First-principles data

## MnB (manganese monoboride) in Cmcm, (010) plane strained biaxially by -1.6%
HSE06 hybrid DFT results
magnetic moment per atom: 1.2 μB per atom
measured: unstrained MnB (Cmcm): saturation moment per atom = 0.77 μB (10 K, vibrating-sample magnetometry)

## ruthenium gold fluoride RuAuF6 in R-3m
HSE06 hybrid DFT results
magnetic moment per atom: 0.4 μB per atom

## yttrium titanium fluoride YTiF6 in Fm-3m, (110) plane strained biaxially by -1%
WC results
magnetic moment per atom: 0.1 μB per atom

## EuPd5 in F-43m
WC results
magnetic moment per atom: 1.1 μB per atom

## intermetallic Cr7Ga in I4/mmm
r2SCAN meta-GGA results
remark: doubtful
magnetic moment per atom: 0.4 μB per atom

## Heusler Co2MnGa
WC results
magnetic moment per atom: 1.0 μB per atom
measured: saturation moment per atom = 1.01 μB (cubic Heusler)

## intermetallic Co3NiAl4 in P3m1
v2-sregTM results
magnetic moment per atom: 0.6 μB per atom

## sodium neptunium oxide Na3NpO4 in Fmmm
r2SCAN meta-GGA results
magnetic moment per atom: 0.2 μB per atom